Computed values

* GeNiPdSi(100) slab (No. 31), 6.7 Å thick: r²SCAN calculated band gap E_g 0.00 eV
* strontium lanthanum silver selenide SrLaAgSe3 (No. 11), (100) face, 22.9 Å thick: HISS+SOC calculated band gap E_g 2.18 eV
* Hg2ZnSeTe2 (P3m1), neutral Se vacancy, 24-atom cell, from the pure elements: GGA-PBEsol energy of formation 1.67 eV
* Mo2P3 (P-6m2), Se substituting for P (6-fold site), 1 in 21: r²SCAN energy of substitution 1.69 eV
* CoH6K2O8P2 (No. 12), neutral H vacancy (V_H) (next to 1 P), cell size N_atoms = 38: HSE calculated largest energy gap near the Fermi level 2.981 eV, calculated energy separation between the highest filled and lowest empty states 2.981 eV, total spin magnetic moment of the cell 5 Bohr magnetons, largest single-site spin moment (m_max) 2.709 Bohr magnetons
* intermetallic RuAl2 (No. 139), substitutional Pb impurity at the Ru site (Pb_Ru), 6.25% Pb doping: HSE03 calculated largest energy gap near the Fermi level 0.226 eV, calculated energy separation between the highest filled and lowest empty states 0.000 eV [expt.: undoped RuAl2 (Fddd): band gap = 0.3 eV (polycrystal, 95% dense, Arrhenius fit of resistivity above 500 K)]
* Co2PtNi3Al6, (100) film, about 12 Å thick ({102} on the underlying tetragonal axes): HSE net magnetic moment μ 0.22 μ_B/atom
* AsB5N4 (No. 44): AM05 N(E) within ~0.4 eV of E_F 0.036 states/eV per atom